Calculated properties

* MgAg2GeS2Se2 (Fmm2, orthorhombic): HSE06 V/N 24.3 Å3/atom
* YGaIn4N6 (P3, trigonal): r²SCAN V/N 15.2 Å3/atom
* CeBiTe (P4/nmm), -3% biaxial strain in the (100) plane: PBEsol V/N 28.7 Å3/atom
* Sc2Ba2O5 (Pbam, orthorhombic), external pressure of 6 GPa: r²SCAN V/N 14.9 Å3/atom
* ordered YAgSe0.75S0.25Te (Pm, monoclinic): PBEsol V/N 25.7 Å3/atom
* Ni4Ru2WVSi10 (C2, monoclinic): r²SCAN V/N 14.0 Å3/atom
* ordered CuIn0.5Al0.5Se2 (Fmm2, orthorhombic): PBEsol V/N 22.7 Å3/atom
* Pb4GeS2Se3 (R-3m, rhombohedral): PBEsol V/N 25.9 Å3/atom
* Sn2AgAuCu (P3m1, trigonal): HSE06 V/N 20.6 Å3/atom
* Pd6RhW (P4/mmm, tetragonal): PBEsol V/N 14.5 Å3/atom
* Al3Ni2Co3Ti2 (P4mm, tetragonal), [100] axis strained uniaxially by +1.5%: CHGNet 0.3.0 (machine-learned potential) V/N 12.4 Å3/atom
* AgCuC8N6 (Cm, monoclinic): rev-vdW-DF2 V/N 14.6 Å3/atom
* Mo2Pb2NO5 (P4/mmm, tetragonal): r²SCAN V/N 12.7 Å3/atom
* HfNi2Si2 (I4/mmm), -0.75% uniaxial strain along [100]: PBEsol V/N 13.2 Å3/atom
* Sc2YSb3 (I4/mmm, tetragonal): vdW-DF-cx V/N 26.3 Å3/atom
* IrCuCs2Cl6 (Fm-3m, cubic): PBEsol V/N 23.4 Å3/atom
* PbNiLuLi (F-43m, cubic), under biaxial strain of +1% in the (001) plane: PBEsol V/N 17.1 Å3/atom
* BiZnK (P4/nmm, tetragonal): PBEsol V/N 30.0 Å3/atom
* Pb3Si13 (R3m): r²SCAN V/N 23.2 Å3/atom
* Ti2In2O7 (C2/m, monoclinic), under biaxial strain of -1% in the (001) plane: SevenNet-l3i5 (machine-learned potential) V/N 14.1 Å3/atom
* AgCu3 (I4/mmm, tetragonal): HSE06 V/N 13.5 Å3/atom
* WSe2 (P-6m2, hexagonal), external pressure of 2 GPa: PET-OMAD-S+D3(BJ) (machine-learned potential) V/N 19.9 Å3/atom; vs measured: WSe2 (P63/mmc) at ambient pressure: volume = 20.15 Å³/atom (diffraction)
* C5H6N2O5 (P-1, triclinic), under biaxial strain of -1.2% in the (001) plane: r²SCAN+D3(BJ) V/N 8.8 Å3/atom; vs measured: unstrained C5H6N2O5 (P-1): volume = 9.51 Å³/atom (298 K, diffraction)
* AuSrAs (P-6m2, hexagonal), under biaxial strain of +1.2% in the (0001) plane: HSE06 V/N 25.6 Å3/atom
* ordered In0.25Ga0.75TlSe2 (P3m1, trigonal): MACE-MPA-0+D3(BJ) (machine-learned potential) V/N 28.2 Å3/atom
* C6H6F8O6 (C2/c, monoclinic), external pressure of 1 GPa: r²SCAN+D3(BJ) V/N 9.4 Å3/atom; vs measured: C6H6F8O6 (C2/c) at ambient pressure: volume = 11.06 Å³/atom (293 K, diffraction)
* GdFeO3-type RuSrO3: r²SCAN V/N 12.1 Å3/atom; vs measured: volume = 12.08 Å³/atom (diffraction)
* CrCo4Ga3 (P4/mmm), at 4 GPa: LDA V/N 10.8 Å3/atom
* ordered PtGeS0.5Se1.5 (I4/mmm, tetragonal), external pressure of 4 GPa: r²SCAN V/N 18.1 Å3/atom
* BiAuCa (P6_3/mmc, hexagonal): rMS-RPBEl V/N 27.9 Å3/atom; vs measured: BiAuCa (F-43m): volume = 26.80 Å³/atom (diffraction)
* Ir2Ni4Ga2C (P4/mmm): MACE-MPA-0 (machine-learned potential) V/N 12.0 Å3/atom
* IrNb (P4/mmm, tetragonal): r²SCAN V/N 15.9 Å3/atom; vs measured: volume = 15.68 Å³/atom (diffraction)